Computed values

Calculations on K$_{3}$Nb$_{2}$AsSe$_{11}$ (space group No. 9) with r2SCAN yield an a-axis lattice constant of 15.090 Å, a unit-cell parameter b of 13.164 Å, a c of 10.057 Å and an interaxial angle β of 100.24 °. With PBE0, we obtain for antiferroelectric orthorhombic NaNbO$_{3}$ (space group No. 57) an a-axis lattice constant of 5.502 Å, a unit-cell parameter b of 5.581 Å and a c of 15.425 Å. Measurements on it find a = 5.506, b = 5.566, c = 15.52 Å (diffraction, on the paper's own axes). Calculations on calcite-type GaBO$_{3}$ with PBE+D3 yield an a-axis lattice constant of 4.612 Å and a c of 14.304 Å. Measurements on it find a = 4.566, c = 14.176 Å (100 K, diffraction). With LDA, we obtain for hexagonal CuS an a-axis lattice constant of 3.697 Å and a c of 16.009 Å. In experiments on it, a = 3.79, c = 16.38 Å (covellite type (B18)). Calculations on AlB2-type HfB$_{2}$ with optB88-vdW yield an a-axis lattice constant of 3.140 Å and a c of 3.507 Å. Experimentally, it has a = 3.141, c = 3.47 Å (ZrB2 type, hexagonal, X-ray diffraction). Calculations on ZnSe with RPBE yield an a-axis lattice constant of 5.808 Å. In experiments on it, a = 5.661 Å (zincblende, table headed low temperature). With RPBE, we obtain for orthorhombic Bi$_{2}$S$_{3}$ (remark: it relaxed far from the starting structure) an a-axis lattice constant of 15.771 Å, a unit-cell parameter b of 4.073 Å and a c of 10.956 Å. Experiment gives Bi2S3 (Pnma) a = 11.345, b = 3.994, c = 11.193 Å (diffraction, on the paper's own axes). Calculations on Magnéli phase V$_{4}$O$_{7}$ with PBE yield an a-axis lattice constant of 5.550 Å, a unit-cell parameter b of 6.808 Å, a c of 7.051 Å, a lattice angle α of 64.29 ° and an angle between the a and b axes of 75.02 °. Measurements on it find a = 5.504 Å (four-circle X-ray diffraction, on the paper's own axes). With BEEF-vdW, we obtain for Cs$_{2}$ZnGe$_{3}$S$_{8}$ (space group No. 14) (remark: it relaxed far from the starting structure) an a-axis lattice constant of 7.430 Å, a unit-cell parameter b of 17.351 Å, a c of 15.852 Å and an interaxial angle β of 123.19 °. Calculations on skutterudite CoSb$_{3}$ with vdW-DF3-opt2 yield an a-axis lattice constant of 9.069 Å. When CoSb3 (Im-3) is measured, a = 9.034 Å (skutterudite, 298 K). With LDA, we obtain for YCrO4 (space group I41/amd) an a-axis lattice constant of 7.011 Å and a c of 6.145 Å. Experiment gives YCrO4 (I41/amd) a = 7.089, c = 6.281 Å (zircon, 300 K, powder XRD). With RPBE, we obtain for ScOs$_{2}$ (space group No. 194) an a-axis lattice constant of 5.240 Å and a c of 8.584 Å. As measured, ScOs2 (P63/mmc) has a = 5.179, c = 8.484 Å (C14). Calculations on BaMn$_{2}$P$_{2}$ (space group No. 139) with HSEsol yield an a-axis lattice constant of 4.049 Å and a c of 12.985 Å. When BaMn2P2 (I4/mmm) is measured, a = 4.038, c = 13.065 Å (ThCr2Si2-type tetragonal, 300 K, powder XRD). Calculations on ZnAs$_{2}$ (space group No. 14) with r2SCANh yield an a-axis lattice constant of 9.264 Å, a unit-cell parameter b of 7.692 Å, a c of 8.003 Å and an interaxial angle β of 102.47 °. Measurements on it find a = 9.287, b = 7.691, c = 8.01 Å (X-ray diffraction, on the paper's own axes). Calculations on LiV$_{3}$O$_{8}$ (space group No. 11) with HSEsol yield an a-axis lattice constant of 6.651 Å, a unit-cell parameter b of 3.524 Å, a c of 11.612 Å and an interaxial angle β of 104.88 °. With rev-vdW-DF2, we obtain for CuP$_{2}$ (space group No. 14) an a-axis lattice constant of 5.791 Å, a unit-cell parameter b of 4.820 Å, a c of 7.523 Å and an interaxial angle β of 112.62 °. In the lab, it shows a = 5.8, b = 4.806, c = 7.526 Å (X-ray diffraction, on the paper's own axes). With r2SCAN+D3, we obtain for tetragonal perovskite BaTiO$_{3}$ an a-axis lattice constant of 3.965 Å and a c of 4.072 Å. In the lab, it shows a = 3.992, c = 4.032 Å (tetragonal perovskite). With BEEF-vdW, we obtain for Ni an a-axis lattice constant of 3.546 Å. Experiment gives it a = 3.52 Å (cubic, 300 K). With r2SCAN, we obtain for C15 ZrCo$_{2}$ (space group No. 227) an a-axis lattice constant of 6.946 Å. Experimentally, it has a = 6.9 Å (C15). With PBEsol, we obtain for SrAl$_{2}$O$_{4}$ (space group No. 4) an a-axis lattice constant of 5.162 Å, a unit-cell parameter b of 8.793 Å, a c of 8.421 Å and an interaxial angle β of 93.60 °. In experiments on it, a = 8.447, b = 8.816, c = 5.163 Å (diffraction, on the paper's own axes). Calculations on ε-CoSi with rev-vdW-DF2 yield an a-axis lattice constant of 4.419 Å. Experimentally, it has a = 4.447 Å (FeSi type (B20), X-ray diffraction). With vdW-DF3-opt2, we obtain for Cu$_{3}$Mg(OH)$_{6}$Cl$_{2}$ (space group No. 164) an a-axis lattice constant of 6.238 Å and a c of 5.726 Å. Experiment gives it a = 6.273, c = 5.747 Å (293 K, diffraction). With revPBE+D3, we obtain for wolframite-type MnMoO4 (space group P2/c) (remark: D3 may have made this false) an a-axis lattice constant of 4.701 Å, a unit-cell parameter b of 5.729 Å, a c of 4.954 Å and an interaxial angle β of 90.58 °. Calculations on Cu with vdW-DF-cx yield an a-axis lattice constant of 3.580 Å. Measurements on Cu (Fm-3m) find a = 3.615 Å (ccp). With HSE06, we obtain for K$_{2}$ZnSn$_{2}$Se$_{6}$ (space group No. 130) an a-axis lattice constant of 8.402 Å and a c of 19.757 Å. Experiment gives it a = 8.151, c = 19.57 Å (293 K, diffraction). With PBE, we obtain for Sr$_{2}$Si$_{5}$N$_{8}$ (space group No. 31) an a-axis lattice constant of 5.750 Å, a unit-cell parameter b of 6.878 Å and a c of 9.407 Å. Calculations on Pt with HSE06+D3 yield an a-axis lattice constant of 3.883 Å. In the lab, it shows a = 3.92 Å (fcc). With vdW-DF3-opt2, we obtain for CaV2O6 (space group C2/m) an a-axis lattice constant of 9.911 Å, a unit-cell parameter b of 3.637 Å, a c of 7.132 Å and an interaxial angle β of 104.56 °. In experiments on it, a = 10.049, b = 3.671, c = 7.033 Å (powder XRD, on the paper's own axes). Calculations on UN (space group Fm-3m) with MS2 yield an a-axis lattice constant of 4.815 Å. When it is measured, a = 4.887 Å (B1). With PBEsol, we obtain for YFe$_{3}$ (space group No. 166) an a-axis lattice constant of 4.981 Å and a c of 23.815 Å. In experiments on YFe3 (R-3m), a = 5.133, c = 24.6 Å (PuNi3 type). With B3LYP, we obtain for CoTiO3 (space group R-3) an a-axis lattice constant of 5.096 Å and a c of 14.060 Å. As measured, it has a = 5.066, c = 13.918 Å (ilmenite type, 298 K, X-ray diffraction). Calculations on AlBr3 (space group P21/c) with revPBE (remark: it relaxed far from the starting structure) yield an a-axis lattice constant of 8.697 Å, a unit-cell parameter b of 10.453 Å, a c of 12.072 Å and an interaxial angle β of 97.92 °.